We ran DD-RSH-CAM on Ga3AlSe4F4 [P3m1, no. 156] and found that its calculated band gap is 4.45 eV.
We ran HSE06+BSE on MnSiO3 [R-3] (+1.6% biaxial strain in the (0001) plane, other dimensions held) and found that its binding energy of the lowest direct exciton is 1.118 eV, its energy of the lowest bright exciton is 4.066 eV and its refractive index at 589 nm with excitons is 1.884. Experimentally, unstrained MnSiO3 (rhodonite, P-1) has a refractive index of 1.72 (single crystal, at 589 nm, mean of the principal indices).
We ran DFT-PBEsol on LaSr [P-3m1, no. 164] and found that its lowest optical phonon at the zone centre (negative if imaginary) is 30.34 cm⁻¹, its resistivity from phonons at 300 K (in the basal plane) is 186.5 μΩ cm, its resistivity from phonons at 300 K (along c) is 122.3 μΩ cm, its electron-phonon coupling constant λ is 1.022 and its electrons' mean free path at 300 K is 2.034 nm.
We ran DFT-PBEsol on MgCdZnSe3 [P3m1] and found that its bulk modulus is 53 GPa.
We ran PET-OMat-S+D3(BJ) (machine-learned potential) on MnBa2H7 [Cm, no. 8] (remark: without LO-TO splitting) and found that its highest zone-center phonon is 1909 cm⁻¹.
We ran DFT-PBEsol on Ru2La2GeSi [P4mm, no. 99] (under an applied pressure of 6 GPa) and found that its volume is 19.8 Å³ per atom.
We ran DFT-PBEsol on TiGeO4 [I-4m2, no. 119] (constrained to the TiSnO4 lattice) (remark: doubtful: two programs disagree under PBEsol) and found that its static dielectric constant is 34.2.
We ran MACE-MPA-0 (machine-learned potential) on CuAl2-type diiron boride (under an applied pressure of 16 GPa) and found that its volume is 8.4 Å³ per atom. As measured, Fe2B (I4/mcm) at ambient pressure has a volume of 9.24 Å³/atom (diffraction).
When ZnAuPd [I4mm, no. 107] is calculated with HSE12s (remark: doubtful: it relaxed to a cell whose proportions differ from the given one's by over 8%; without LO-TO splitting), the highest zone-center phonon is 181 cm⁻¹.
We ran WC on HgCs2GeSe4 [I-42m, no. 121] and found that its formation energy is -0.71 eV per atom.
We ran SevenNet-0 (machine-learned potential) on Au4CaBaSi4 [Cmmm, no. 65] and found that its bulk modulus is 83 GPa.
When CrMgTeO6 [P312, no. 149] is calculated with DFT-r2SCAN, the lowest optical phonon at the zone centre (negative if imaginary) is -62.56 cm⁻¹.